Formula  Symmetry  Method  Bulk modulus [GPa]  measured
RbSc3F10  Pmma, No. 51  r2SCAN  45  -
BaPtV2O8  P-3, No. 147  r2SCAN  42  -
Rb2SnCl6  Fm-3m, No. 225  r2SCAN+rVV10  18  -
MgPt6Zn5  Immm, No. 71  r2SCAN  186  -
CaC2-III  C2/m, No. 12  r2SCAN  59  CaC2 (CaC2-I, tetragonal, I4/mmm): bulk modulus = 62 GPa (powder, in situ high-pressure XRD)
ScZr6In  P4/mmm  r2SCAN  90  -
Ga6(BO3)5F3  P63/m, No. 176  r2SCAN  152  -
NiNb2Te2O10  P-1, No. 2  r2SCAN+U  69  -